Simulation summary

When ordered Al₀.₅Ga₀.₅Sb (P3m1) is calculated with DFT-PBEsol, the atomic volume is 28.9 Å^3/atom.
When rutile ZnF2 (P42/mnm) is calculated with SevenNet-l3i5 (machine-learned potential), the atomic volume is 12.2 Å^3/atom. In the lab, it shows a volume of 11.56 Å³/atom (293 K, diffraction).
When CaCO3 (Ama2) (at 2.5 GPa) is calculated with DFT-PBE, the atomic volume is 12.3 Å^3/atom. Experiment gives CaCO3 (Ama2) at ambient pressure a volume of 12.22 Å³/atom (diffraction).
We ran DFT-r2SCAN on MgSiO₃ (Cm) (at a pressure of 5 GPa) and found that its atomic volume is 9.4 Å^3/atom. Measurements on MgSiO3 (Pbca) at ambient pressure find a volume of 10.41 Å³/atom (diffraction).
When TaVMoO₈ (Cm) (at a pressure of 10 GPa) is calculated with DFT-PBEsol, the atomic volume is 12.5 Å^3/atom.
We ran DFT-PBEsol on YScGaN₃ (Imm2) and found that its atomic volume is 11.8 Å^3/atom.
We ran DFT-PBEsol on Sr4HgCdGe2 (R-3m) and found that its atomic volume is 28.8 Å^3/atom.
When Ag₂PbSnS₄ (C2/m) (+0.8% [100] uniaxial strain) is calculated with DFT-PBEsol, the atomic volume is 20.2 Å^3/atom.
When InGaSTe (Pm) ((001) biaxial strain, ε = +2.4%) is calculated with MACE-MPA-0 (machine-learned potential), the atomic volume is 31.9 Å^3/atom.
When KCuZrS₃ (Cmcm) ((100) biaxial strain, ε = +2%) is calculated with DFT-PBE, the atomic volume is 22.9 Å^3/atom.
We ran PET-OMat-S (machine-learned potential) on ordered Sn₀.₁₂₅Si₀.₈₇₅ (Amm2) and found that its atomic volume is 22.1 Å^3/atom.
We ran MACE-MPA-0 (machine-learned potential) on stannite Cu2HgSiTe4 (I-42m) and found that its atomic volume is 29.1 Å^3/atom.